{"compound": "CuMg₄O₅", "space_group": "#139", "method": "r²SCAN", "volume [Å³ per atom]": 9}
{"compound": "Cr3Si-type Ta₃Si", "method": "r²SCAN", "density [g/cc]": 14.31, "E_hull (compound itself excluded from the hull) [meV/atom]": 182, "E_coh [eV/atom]": 7.44, "N(EF) [per eV per atom]": 1.15, "measured": "Ta3Si (PTi3 type, P42/n): density = 14.11 g/cm³"}
{"compound": "PbLu₆Bi₉Te₂₄", "space_group": "#160", "method": "r²SCAN", "bulk modulus B0 [GPa]": 20}
{"compound": "Y4Te5", "space_group": "I4/m", "method": "r²SCAN", "shear modulus G [GPa]": 31, "Young's modulus [GPa]": 76}
{"compound": "CoAsP", "space_group": "Pbca", "system": "(001) surface, no spin", "method": "r²SCAN", "surface energy σ [J m⁻²]": 1.1}
{"compound": "Tl₂Ti₂O₇", "space_group": "#227", "method": "r²SCAN", "density [g/cc]": 7.87, "E_hull (compound itself excluded from the hull) [meV/atom]": 85, "E_coh [eV/atom]": 5.13}
{"compound": "Cd10Ga3O16", "space_group": "R-3m", "method": "r²SCAN", "volume [Å³ per atom]": 13}
{"compound": "vanadium monoxide (VO)", "space_group": "#63", "method": "r²SCAN+U", "density [g/cc]": 5.55, "E_hull (compound itself excluded from the hull) [meV/atom]": 19, "measured": "VO (rock-salt, Fm-3m): density = 5.758 g/cm³ (287 K)"}
{"compound": "PbV₂O₇", "space_group": "#4", "method": "r²SCAN+U", "shear modulus G [GPa]": 19, "Young's modulus [GPa]": 48}
{"compound": "KBaCeTaO6", "space_group": "F-43m", "method": "r²SCANh", "volume [Å³ per atom]": 15}
{"compound": "CaCdO₂", "space_group": "#166", "method": "HSE", "E_f [eV/atom]": -2.0}
{"compound": "L21 HfMnRh₂", "system": "(1 1 0)-oriented surface", "method": "r²SCAN", "surface energy σ [J m⁻²]": 2.0}
{"compound": "Ba₄Sr₄Ca₄H₅F₁₉", "space_group": "#5", "system": "(1 0 1)-oriented surface", "method": "r²SCAN", "surface energy σ [J m⁻²]": 0.6}
{"compound": "MgBe₇Ge₈N₁₆", "space_group": "#1", "method": "r²SCANh", "calculated E_gap [eV]": 4.9}
{"compound": "Zn2SnGeN4", "space_group": "Pmn21", "method": "r²SCAN", "density [g/cc]": 6.36, "E_hull (compound itself excluded from the hull) [meV/atom]": 11, "E_coh [eV/atom]": 3.86}
{"compound": "hexagonal tungsten carbide", "system": "(202̄1)-oriented surface", "method": "r²SCAN", "surface energy σ [J m⁻²]": 3.9, "measured": "WC (P-6m2): mean surface energy = 2.8 J/m²"}
{"compound": "NaBa₃Cu₅Ag", "space_group": "#11", "method": "r²SCAN", "volume [Å³ per atom]": 27}
{"compound": "Sc₆B₈NF", "space_group": "#160", "method": "r²SCAN", "density [g/cc]": 3.73, "E_coh [eV/atom]": 6.22, "N(EF) [per eV per atom]": 0.304}
{"compound": "HgPt₄Te₃", "space_group": "#6", "method": "r²SCAN", "bulk modulus B0 [GPa]": 48}
{"compound": "zinc hexafluorostannate (ZnSnF₆)", "space_group": "#148", "method": "r²SCAN", "density [g/cc]": 4.66, "E_hull (compound itself excluded from the hull) [meV/atom]": -78, "E_coh [eV/atom]": 3.94}
{"compound": "Y4Ni3Ge", "space_group": "Pmm2", "method": "r²SCAN", "volume [Å³ per atom]": 21}
{"compound": "Ca₃HfZrO₇", "space_group": "#4", "method": "r²SCAN", "volume [Å³ per atom]": 13}
{"compound": "Sm₆Ge₂RuS₁₄", "space_group": "#4", "method": "r²SCAN", "bulk modulus B0 [GPa]": 70}
{"compound": "RbHfAsS", "space_group": "#59", "method": "HSE", "calculated E_gap [eV]": 0.0}
{"compound": "Bi2Zr6O15", "space_group": "P-1", "method": "r²SCAN", "E_f [eV/atom]": -3.2}
{"compound": "Na₇Ir₈O₂₄", "space_group": "#146", "method": "r²SCAN", "remark": "the magnetic order is undecided", "maximum local magnetic moment [Bohr magnetons]": 0.62, "μ_0M_s [T]": 0.02}
{"compound": "Ca₂LaYGa₂O₈", "space_group": "#26", "method": "r²SCAN", "calculated E_gap [eV]": 4.1}
{"compound": "RbPb26Se26F", "space_group": "Cm", "method": "HSEsol", "calculated E_gap [eV]": 0.7}
{"compound": "lanthanum borate (LaBO₃)", "space_group": "#15", "method": "r²SCAN", "volume [Å³ per atom]": 13, "measured": "LaBO3 (Pnma): volume = 12.52 Å³/atom (diffraction)"}
{"compound": "Pd2Ta5Mo2N6", "space_group": "R3m", "method": "r²SCAN+rVV10", "density [g/cc]": 13.33, "E_hull (compound itself excluded from the hull) [meV/atom]": 212, "E_coh [eV/atom]": 6.94, "N(EF) [per eV per atom]": 0.51}
{"compound": "Sc₄Ti₃WN₈", "space_group": "#166", "system": "(011̄2)-oriented surface, sites: 2", "method": "RPA, on RPBE's structures", "CO adsorption energy E_ads calculated within the random-phase approximation (RPA) [eV]": -1.08}
{"compound": "NdUO₄", "space_group": "#141", "method": "r²SCAN", "remark": "4f moments left out", "maximum local magnetic moment [Bohr magnetons]": 0.96, "μ_0M_s [T]": 0.14, "lowest energy among non-FM spin configurations, referenced to FM [meV per magnetic atom]": 4}